First-principles data

LaBiSc2O6 (R32), at 7.5 GPa | GGA-PBEsol | atomic volume: 12 Å^3/atom
AlBP2 (P3m1, No. 156) | GGA-PBEsol | atomic volume: 16 Å^3/atom
VPbS2 (P6_3/mmc, No. 194), (11-20)-plane biaxial strain: -1% | r2SCAN meta-GGA | atomic volume: 20 Å^3/atom
MgZn3O4 (P3m1, No. 156), uniaxial strain ε = +1% along [0001] | PET-MAD-S 1.6 (machine-learned potential) | atomic volume: 12 Å^3/atom
BaCO3 (R32, No. 155) | GGA-PBE | atomic volume: 18 Å^3/atom; vs lab value: BaCO3 (Pnma): volume = 15.23 Å³/atom (diffraction)
Na2BaNBr (P4/mmm, No. 123), (110)-plane biaxial strain: +3% | GGA-PBEsol | atomic volume: 26 Å^3/atom
Na2YS2F (Cmmm, No. 65) | GGA-PBEsol | atomic volume: 21 Å^3/atom
wurtzite SiGe | MACE-MPA-0 (machine-learned potential) | atomic volume: 22 Å^3/atom
SnZnSSe (P4/mmm, No. 123) | DFT-LDA | atomic volume: 21 Å^3/atom
InGa3Te4 (P3m1, No. 156), (0001)-plane biaxial strain: -1.6% | PET-OMAD-S+D3(BJ) (machine-learned potential) | atomic volume: 28 Å^3/atom
CoCuAl2 (P4/mmm, No. 123), uniaxial strain ε = +1.5% along [100] | SevenNet-0 (machine-learned potential) | atomic volume: 13 Å^3/atom
Hf2ZrGeO8 (Pmm2, No. 25) | DFT-LDA | atomic volume: 10 Å^3/atom
D022-TiGa3 (I4/mmm, No. 139) | DFT-LDA | atomic volume: 15 Å^3/atom; vs lab value: volume = 15.75 Å³/atom (diffraction)
TlGaBi2 (P4/mmm), +1.6% uniaxial strain along [100] | GGA-PBEsol | atomic volume: 28 Å^3/atom
ZrSi (Cmmm, No. 65) | DFT-LDA | atomic volume: 17 Å^3/atom; vs lab value: ZrSi (Cmcm): volume = 17.49 Å³/atom (diffraction)
kappa-Co3AlC (Pm-3m) | GGA-PBE | atomic volume: 10 Å^3/atom
W2Mo2S7Se (Cm) | GFN1-xTB (tight binding) | atomic volume: 18 Å^3/atom
ZrTiO4 (I-4m2, No. 119), uniaxial strain ε = +1% along [110] | rigid-ion Morse (force field) | atomic volume: 13 Å^3/atom
ZrWSi4 (F222) | GGA-PBEsol | atomic volume: 15 Å^3/atom
ψ-Au3In2, uniaxial strain ε = +0.5% along [11-20] | PET-OMat-S (machine-learned potential) | atomic volume: 22 Å^3/atom
Ca2ZrSnO6 (P4/mmm, No. 123), at p = 5 GPa | PET-MAD-S 1.6+D3(BJ) (machine-learned potential) | atomic volume: 13 Å^3/atom
Nb2W2S7Se (Pm, No. 6), uniaxial strain ε = -1.2% along [100] | PBE+D3(BJ) | atomic volume: 18 Å^3/atom
Hg5Se4Te (I-4m2, No. 119), uniaxial strain ε = +1% along [100] | Stillinger-Weber (force field) | atomic volume: 29 Å^3/atom
CaBi2O4 (Fd-3m, No. 227) | CHGNet 0.3.0 (machine-learned potential) | atomic volume: 18 Å^3/atom